Simulation summary

According to r2SCAN+U, Cu$_2$Ta$_4$O$_{11}$ in C222$_1$ has a calculated band gap of 2.04 eV. At the HSE level, BaGe$_2$As$_2$ in P4$_2$mc shows a calculated band gap of 0.70 eV. According to HSE, perovskite-type rubidium tantalate has a calculated band gap of 3.46 eV. According to r²SCAN, ScV$_5$C$_6$ in C2/m has a calculated band gap of 0.00 eV. According to r²SCAN, SrBi2SnS5 in P3m1 has a calculated band gap of 1.33 eV. At the r²SCAN level, Ca$_2$GaON in P4/nmm shows a calculated band gap of 0.00 eV. According to HSE, Pt2SnO6 in C2/m has a calculated band gap of 1.72 eV. At the HSE level, SnB2O3F2 in P31m shows a calculated band gap of 5.77 eV. Experiment gives it a band gap of 5.1 eV (powder, UV-vis reflectance).